Computed values

KNaCl2 (P-3m1, trigonal) was studied in GGA-PBEsol, where its mean electron mass equals 0.42 electron masses.
TiNiSi (F-43m) (+1.6% uniaxial strain along [111]) was studied in PET-MAD-S 1.6 (machine-learned potential), where its volume equals 14 Å³ per atom. As measured, unstrained TiNiSi (Pnma) has a volume of 13.19 Å³/atom (diffraction).
β-Li3PO4 was studied in BLYP, where its theoretical smallest direct gap equals 5.819 eV. As measured, Li3PO4 (Pnma) has an optical gap of 8.37 eV (single crystal, 78 K, optical absorption edge at K = 100 cm-1).
Ga3PAs2 (P3m1, trigonal) (+1.5% biaxial strain in the (0001) plane, other dimensions held) was studied in PET-MAD-S 1.6 (machine-learned potential), where its lowest optical phonon at the zone centre (negative if imaginary) equals 59.19 cm⁻¹.
YInN2 (Cm, monoclinic) was studied in GGA-PBEsol (remark: doubtful), where its hole mass (harmonic mean over directions) equals 0.779 m_e.
Within r2SCAN meta-GGA, AlN (P-6m2, hexagonal) is found to have a lowest optical phonon at the zone centre (negative if imaginary) of 299.7 cm⁻¹, a mean electronic relative permittivity of 5.493, a long-wavelength refractive index (mean over directions) of 2.344 and a birefringence (extraordinary less ordinary index) of 0.087. In experiments on AlN (P63mc), the electronic permittivity is 4.6. In experiments on AlN (phase not stated), the refractive index is 2.2 (single crystal, approximate, nearly constant over 400-600 nm).
MgZnGe2O6 (R3, rhombohedral) (+1.6% uniaxial strain along [0001], other dimensions held) was studied in SevenNet-0 (machine-learned potential), where its energy relative to the unstrained cell equals 1.926 meV/atom and its uniaxial stress, positive in tension equals 3.713 GPa.
Within PBE+U, LiV3O2F6 (P2_1/c, monoclinic) is found to have a net moment of 0.5 μB per atom.
NaLiY2S4 (Cm, monoclinic) was studied in SevenNet-l3i5 (machine-learned potential), where its lowest optical phonon at the zone centre (negative if imaginary) equals 91.54 cm⁻¹.
Ca2TiSnO6 (P4/mmm, tetragonal) (at 3 GPa) was studied in GLLB-SC (remark: doubtful), where its hole mass (harmonic mean over directions) equals 1.380 m_e.
A freestanding sheet of GeBi2Te4 (+6% biaxial strain in its plane) was studied in PET-OMAD-S (machine-learned potential), where its energy relative to the unstrained cell equals 34.10 meV/atom and its mean in-plane stress, positive in tension equals 3.656 N/m.
Within PW91, Cs2Sn2Cl3Br3 (P4mm, tetragonal) is found to have a hole mass (harmonic mean over directions) of 0.070 m_e.
Within MACE-MPA-0 (machine-learned potential), Ba2ZrTiO6 (P4/mmm, tetragonal) (-0.5% uniaxial strain along [001]) is found to have a volume of 14 Å³ per atom.
Within GGA-PBEsol, TaHf2NbGe4 (Pmmm) is found to have a density of states within about 0.2 eV of the Fermi level of 0.469 states/eV per atom.
Within SevenNet-0 (machine-learned potential), L12-ordered Fe3Pt is found to have a shear modulus (Hill average) of 29.44 GPa, a Young's modulus (Hill average) of 83.11 GPa, an elastic constant C11 of 164.2 GPa, an elastic constant C12 of 153.0 GPa, an elastic constant C44 of 73.38 GPa and a Poisson's ratio (Hill average) of 0.412.
Ag3Br2I (P-6m2) was studied in HSE06@PBE, where its theoretical band gap equals 1.4 eV.
Zr4TiN5 (R-3m, rhombohedral) was studied in PET-OMat-S (machine-learned potential), where its energy of formation equals -1.8 eV per atom.
Within DFT-LDA, SiGe3 (P3m1) is found to have a volume of 21 Å³ per atom.
Ge-III (+2.4% uniaxial strain along [110]) was studied in GGA-PBE, where its lowest optical phonon at the zone centre (negative if imaginary) equals 49.97 cm⁻¹.
Ge3Sn3N8 (P-6, hexagonal) was studied in GLLB-SC, where its mean electron mass equals 0.17 electron masses.
Within GGA-PBE, Cu12Sn2SiGe (Fmm2, orthorhombic) (-1% biaxial strain in the (010) plane) is found to have a density of states within about 0.4 eV of the Fermi level of 0.257 states/eV per atom and a mean in-plane stress, positive in tension of -1.574 GPa.
Within rSCAN, omega-Zr (P6/mmm, hexagonal) is found to have a density of states within about 0.2 eV of the Fermi level of 0.865 states/eV per atom.
MnFe2Co8Ni (Cmm2) was studied in SevenNet-l3i5 (machine-learned potential), where its bulk modulus equals 205 GPa.
CdZn4Te5 (I-4m2, tetragonal) (+1.5% biaxial strain in the (001) plane) was studied in GGA-PBE, where its energy relative to the unstrained cell equals 2.131 meV/atom and its mean in-plane stress, positive in tension equals 0.793 GPa.